Computed values

In the lab, Mg0.5Zn0.5O (alloy) shows a band gap of 4.5 eV (film). With GW (G0W0@PBE), we obtain for ordered Mg0.5Zn0.5O (space group P3m1) (at 5 GPa) a calculated energy gap of 3.59 eV.
With HSE06, we obtain for GaCuCl4 (space group Cmmm) a calculated energy gap of 1.43 eV.
Calculations on ordered Sn0.5Ge0.5O2 (space group P-421m) (+3.38% shear strain between [100] and [001]) with HSE06 yield a calculated energy gap of 2.85 eV.
Calculations on In3P2As (space group Pmm2) (-1% biaxial strain in the (001) plane) with r2SCAN yield a calculated energy gap of 0.68 eV.
With GW (G0W0@PBE), we obtain for cubic Li2S (-1% biaxial strain in the (001) plane) a calculated energy gap of 4.95 eV.
Calculations on Al3LuO6 (space group R3) (-0.8% uniaxial strain along [1-100]) with HSEsol yield a calculated energy gap of 6.64 eV.
Calculations on MgGeO2 (space group P4/nmm) with rVV10 yield a calculated energy gap of 1.53 eV.
Calculations on Al4TeSe2S (space group P3m1) with PBE+D3(BJ) yield a calculated energy gap of 0.74 eV.
Calculations on ZrHfGe2O8 (space group I-4) (-4.5% uniaxial strain along [001]) with HSE06@PBE yield a calculated energy gap of 5.88 eV.
Experiment gives ZnO (P63mc) a band gap of 3.2 eV (wurtzite). Calculations on wurtzite ZnO (space group P63mc) with LDA yield a calculated energy gap of 0.74 eV.
With GW (G0W0@LDA), we obtain for ordered WSe0.5Te1.5 (space group P3m1) (-0.8% biaxial strain in the (0001) plane) a calculated energy gap of 0.96 eV.
With HSE06, we obtain for Cd4SSe2Te (space group P3m1) a calculated energy gap of 0.77 eV.
Calculations on SnFeCu2 (space group Amm2) (at 4 GPa) with PBE yield a calculated energy gap of 0.00 eV.
Experiment gives MgZn2O3 (alloy, P63mc) a band gap of 3.99 eV (film, optical transmission). With HSE06@PBE, we obtain for MgZn2O3 (space group P63mc) a calculated energy gap of 3.18 eV.
With PBE, we obtain for Ca2NCl (space group R-3m) (-2% uniaxial strain along [0001]) a calculated energy gap of 2.27 eV.
With PBE, we obtain for TiTaC2 (space group R-3m) (+0.5% biaxial strain in the (0001) plane) a calculated energy gap of 0.00 eV.